According to PBEsol+DMFT, Al<sub>6</sub>Co<sub>6</sub>Ti [Immm] (-2% biaxial strain in the (001) plane) has a maximum PM-phase persistent d-shell moment of 0.398 μ_B, a largest instantaneous d-shell magnetic moment of 1.677 μ_B and an effective mass enhancement of 1.514.

At the hybrid DFT (HSE06) level, TiSc<sub>2</sub>N<sub>3</sub> [Cmcm] shows a computed bandgap energy of 0.00 eV.

At the PET-OMat-S (machine-learned potential) level, Co<sub>4</sub>RuMo [F-43m] shows a Voigt–Reuss–Hill shear modulus of 103.9 GPa, a Hill Young's modulus E<sub>H</sub> of 253.4 GPa, a C11 of 296.4 GPa, a C12 of 77.51 GPa, a C44 of 100.4 GPa and a Poisson's ratio from the Hill-averaged bulk and shear moduli of 0.219.

At the DFT (LDA) level, GaRu<sub>5</sub>Hf<sub>4</sub> [P4/mmm] shows a computed bandgap energy of 0.00 eV.

According to BEEF-vdW, Au2CoSn [F-43m] has an electronic DOS in a window of about ±0.2 eV centered on the Fermi energy of 0.810 states/eV per atom, an average v<sub>F</sub> of 3.343 10⁵ m/s, a spin polarization P close to the Fermi level of -62.60 % and a maximum atom-resolved spin moment of 1.448 μ_B.

According to DFT-PBEsol, Sn<sub>3</sub>MgN [Pm-3m] has a frequency of the lowest Γ-point optical mode (negative values denote imaginary frequencies) of -112.2 cm-1.

At the DFT (r2SCAN) level, TaW2B4 [Immm] (+2.25% shear strain between [100] and [010]) (remark: doubtful: the differences between the cells may be largely numerical noise or rounding) shows a R(589 nm) of 68.35 %, a RI at 589 nm of 2.764, an imaginary refractive index (589 nm) of 4.557, a RI at 193 nm of 2.181 and an imaginary refractive index (193 nm) of 2.267.

In experiments on SnCo2Hf (Fm-3m), the saturation moment per atom is 0.3875 μB. According to DFT (LDA), SnCo<sub>2</sub>Hf [Pm-3m] (remark: doubtful) has a total magnetic moment per atom of 0.04 μB per atom.

At the PET-OMat-S (machine-learned potential) level, Al<sub>2</sub>FeV<sub>3</sub>C<sub>2</sub> [P3m1] shows a ΔE<sub>f</sub> of -0.43 eV/atom.

At the hybrid DFT (HSE06) level, MnBa<sub>3</sub>Sb<sub>2</sub>O<sub>6</sub> [P-3m1] (at 9 GPa) shows a maximum atom-resolved spin moment of 4.408 μ_B.

At the DFT-PBEsol level, ScInGaAlAs4 [Pm] (at 1 GPa) shows a computed E<sub>g</sub> (direct) of 0.641 eV.

As measured, MgSe (zinc blende, F-43m) has a band gap of 4.05 eV (300 K). According to r2SCAN+rVV10, MgSe [P6<sub>3</sub>/mmc] has a computed E<sub>g</sub> (direct) of 2.631 eV.

At the SevenNet-l3i5 (machine-learned potential) level, ScTi2AlO6 [R3] (remark: without LO-TO splitting) shows a highest optical phonon frequency at Γ of 595 cm-1.

At the AM05 level, YSc3In2N6 [Amm2] (-3.6% biaxial strain in the (001) plane, other dimensions held) (remark: doubtful) shows an effective mass of electrons of 0.33 m₀.

According to DFT (r2SCAN), RhCdF<sub>6</sub> [P-31c] has a density of 5.029 g cm⁻³, an average nearest-neighbor distance of 1.960 Å, a lattice parameter a of 5.076 Å, a cell length c of 9.745 Å and an average distance from the Cd site to its 6 nearest neighbors of 2.239 Å.

At the DFT-PBEsol level, Ti<sub>3</sub>Ta [I4/mmm] shows a bulk modulus K of 136 GPa.